DFT results

| Formula | Symmetry | Functional | Remark | Result | experiment |
|---|---|---|---|---|---|
| scheelite-type SrMoO4 | I41/a | B3LYP | - | calculated direct band gap 5.62 eV | - |
| cubic zinc chromium selenide ZnCr2Se4 | Fd-3m, #227 | r2SCAN+D3 | D3 may have made this false | Cr spin moment 2.90 μ_B | ordered moment 3 μB (for Cr, 4.2 K) |
| orthorhombic PbB4O7 | Pmn2_1, #31 | revPBE+D3 | - | calculated direct band gap 5.02 eV | - |
| trippkeite CuAs2O4 | - | BEEF-vdW | - | B0 16 GPa | - |
| skutterudite CoAs3 | - | vdW-DF3-opt2 | - | volume 17 Å3/atom | volume 17.20 Å³/atom (diffraction) |
| diamond cubic Si | Fd-3m, #227 | HSE06 hybrid DFT | - | C33 169 GPa; C44 81.5 GPa; C66 81.5 GPa | C33 165.7 GPa (single crystal, literature standard; sample axes, axes 1 and 2 not cube axes), C44 79.56 GPa (cubic, single crystal) |
| wolframite-type FeWO4 | - | r2SCAN0 | - | calculated direct band gap 3.36 eV | - |
| Fe2Mo3O8 | P63mc | optB86b-vdW | in its own antiferromagnetic order | magnetic moment per atom 0.0 μB per atom | - |
| gamma-CsPbI3 | - | r2SCAN meta-GGA | - | volume 49 Å3/atom | volume 44.39 Å³/atom (293 K, diffraction) |
| EuIn2As2 | P63/mmc | r2SCAN+rVV10 | - | longitudinal velocity of sound 3.87 km s⁻¹; shear wave velocity 2.23 km s⁻¹; θ_Debye 244 K | - |
| triclinic Cs2In2(Te4O10)(TeO3)2 | P-1, #2 | r2SCAN meta-GGA | - | volume 18 Å3/atom | volume 17.95 Å³/atom (298 K, diffraction) |
| CdSiP2 | I-42d | RPBE | - | orientation-averaged shear modulus G 38.3 GPa; tensile modulus (isotropic) 96.8 GPa; Poisson coefficient ν in the isotropic approximation 0.265; C11 109 GPa; C12 46.6 GPa; C13 53.7 GPa | - |
| weissbergite (TlSbS2) | - | DFT (PBEsol) | - | formation energy per atom -0.3 eV per atom | - |
| NZP-type RbTi2(PO4)3 | - | revTPSS | - | lattice parameter along the a axis 8.397 angstrom; lattice parameter c 23.709 angstrom | a = 8.29, c = 23.53 Å (295 K, diffraction) |
| tetragonal RuIn3 intermetallic | P4_2/mnm, #136 | DFT (PBE) | - | calculated direct band gap 0.60 eV | - |
| cubic ytterbium arsenide YbAs | Fm-3m, #225 | r2SCAN meta-GGA | - | volume 24 Å3/atom | volume 23.12 Å³/atom (diffraction) |